First-principles data

Calculations on a (11-20) film of GaP (about 8 Å thick, with As for the outermost P) with HSE06@PBE yield a computed smallest direct gap of 2.509 eV.
Measurements on La2O2S (P-3m1) find a formation enthalpy of -1724 kJ/mol, or -3.573 eV/atom (powder, average of compiled experimental values). Calculations on hexagonal La2O2S [P-3m1] with SevenNet-l3i5 (machine-learned potential) yield a formation energy of -3.20 eV/atom.
With GGA-PBE, we obtain for a BiLiPd$_2$(110) slab [Fm-3m, #225] (d$_{slab}$ = 6.8 Å) (remark: doubtful: it includes the strain energy of another functional's geometry) a surface energy of 0.71 J/m2.
Measurements on CoPt (CuAuI type, P4/mmm) find an ordered moment of 1.6 μB (for Co, ordered). Calculations on Bh CoPt [P-6m2] with GGA-PBEsol yield a density of states within about 0.2 eV of the Fermi level of 0.971 states/eV per atom, a mean Fermi velocity of 3.762 10⁵ m/s, a spin polarisation near the Fermi level of -62.38 % and a largest spin moment on one atom of 1.928 μB.
With GGA-PBE, we obtain for W$_{Ta}$ in C$_2$HfTa [R-3m, #166] (dopant: W, 14.3%) a density of states within about 0.4 eV of the Fermi level of 0.285 states/eV per atom.
With GGA-PBEsol, we obtain for Cd$_{In}$ in wurtzite indium(III) nitride [P6$_3$mc, #186] (dopant: Cd, 5.56%) (remark: doubtful) a net spin moment of the cell of 0.387 μB and a largest spin moment on one atom of 0.034 μB.
Calculations on CuInNi [P3m1, #156] with MACE-MPA-0 (machine-learned potential) yield a volume of 14.6 Å³/atom.
With GGA-PBEsol, we obtain for N$_2$ScY [C2/m, #12] a volume of 12.8 Å³/atom.
With r2SCAN meta-GGA, we obtain for CuS$_2$Zn [P-4m2, #115] a lattice constant a of 3.691 Å and a lattice constant c of 5.399 Å.
Calculations on the (11-20) surface of PtAu [P-6m2] (5.6 Å film) with GGA-PBE yield a density of states within about 0.2 eV of the Fermi level of 0.856 states/eV per atom.
Calculations on the (111) surface of PtAg3 [Pm-3m] (4.6 Å film) with EAM (force field) yield a surface energy of 1.23 J/m2.
With DFT-LDA, we obtain for a two-dimensional crystal of Hf$_2$SSe$_2$Te [Pm, #6] (1L) (remark: doubtful: it includes the strain energy of another functional's geometry) a formation energy of -1.26 eV/atom.
With MACE-MPA-0 (machine-learned potential), we obtain for Cs$_2$Hg$_2$SSe$_5$Y$_2$ [Amm2, #38] a formation energy of -1.25 eV/atom.
Calculations on a neutral Ta vacancy in LiGeTaO5 [C2/c] (32-atom cell) with GGA-PBEsol yield a net spin moment of the cell of 5 μB and a largest spin moment on one atom of 0.739 μB.
When ZnTe (cubic, F-43m) is measured, the electron affinity is 3.5 eV. With GGA-PBEsol, we obtain for a wurtzite zinc telluride(11-20) slab (d$_{slab}$ = 10.7 Å) an electron affinity of 3.31 eV.
Calculations on N$_3$NbTi$_2$ [I4/mmm, #139] with r2SCAN meta-GGA yield a density of states within about 0.2 eV of the Fermi level of 0.426 states/eV per atom.
Calculations on an AlGa$_2$N$_3$(010) slab [Imm2, #44] (d$_{slab}$ = 18.9 Å) with PBE+D3(BJ) (remark: doubtful: it includes the strain energy of another functional's geometry) yield a surface energy of 2.30 J/m2.
With PBE+D3(BJ), we obtain for CLi$_2$Sr$_2$Te [Pmn2$_1$, #31] a mean electron effective mass of 0.19 m_e.
Calculations on AlNb$_6$Sn [Pm-3, #200] with r2SCAN meta-GGA yield a density of states within about 0.4 eV of the Fermi level of 1.123 states/eV per atom.
With PBE+D3, we obtain for a neutral S-on-Sn antisite in Cu2ZnSnS4 [I-4] (32-atom cell, from the pure elements) (remark: doubtful: it includes the strain energy of another functional's geometry) a formation energy of 3.05 eV.
Calculations on AlGaSb$_2$ [Cm, #8] with PBE+D3(BJ) yield a computed band gap of 0.34 eV.
Calculations on a two-dimensional crystal of VCl$_3$ (vanadium(III) chloride) [R-3, #148] (1L) with r2SCAN+rVV10 yield a net magnetic moment of 0.50 μB/atom.
Calculations on Sb$_{Sn}$ (next to 2 S and 4 Se) in a sheet of GeSSe$_5$Sn$_2$ (sublattice concentration 1/6) with r2SCAN+rVV10 yield a computed gap between filled and empty levels of 0.000 eV.
With GGA-PBE, we obtain for the neutral Va_{N} defect (next to 1 Al, 1 In and 3 Mg) in MgAlInTiN₄ [No. 156] (32-atom cell, from the pure elements) (remark: doubtful: it includes the strain energy of another functional's geometry) a formation energy of 1.79 eV.
With GGA-PBE, we obtain for PbSe$_2$Sn [R-3m, #166] a lattice constant a of 4.333 Å, a lattice constant c of 21.25 Å, a density of 6.979 g/cm³, a mean distance to the nearest neighbour of 3.049 Å and a shortest distance between two atoms of 3.032 Å.
Calculations on V$_{C}^{0}$ (site 1 of 2) in graphite (carbon) [P6$_3$/mmc, #194] (36-atom supercell) with optB88-vdW (remark: doubtful: the moment doesn't fit the electron count, so bands are partly filled on this k-mesh) yield a net spin moment of the cell of 0.752 μB and a largest spin moment on one atom of 0.199 μB.
Calculations on MgCuZn4O6 [P3m1] with GGA-PBE yield a lattice constant a of 3.279 Å and a lattice constant c of 15.81 Å.
Measurements on bulk CdP4 (P21/c) find a band gap of 0.91 eV. With HSE06 hybrid DFT, we obtain for the (010) surface of CdP$_4$ (cadmium tetraphosphide) [P2$_1$/c, #14] (d$_{slab}$ = 10.2 Å) (remark: doubtful: the cells may differ in a second way, such as a distortion that only some of them made, so their differences needn't come from the stated change) a computed band gap of 1.06 eV.
Calculations on a two-dimensional crystal of Ga$_2$SSe [P3m1, #156] (1L) with HSE06@PBE (remark: doubtful) yield an ionization energy of 6.44 eV.
Calculations on La$_2$O$_6$ScY [Pm, #6] with GGA-PBE yield a static dielectric constant of 18.2.
With DFT-LDA, we obtain for Ga$_{Zn}$ (site 1 of 2) in MgS$_3$Zn$_2$ [P3m1, #156] (+1% (0001) biaxial strain ({111} of the parent cubic lattice), 1 out of 8 replaced) a substitution energy of 1.47 eV.
With DFT-LDA, we obtain for Al$_5$Ga$_2$InN$_8$ [Cm, #8] (remark: doubtful: it includes the strain energy of another functional's geometry) a formation energy of -1.45 eV/atom.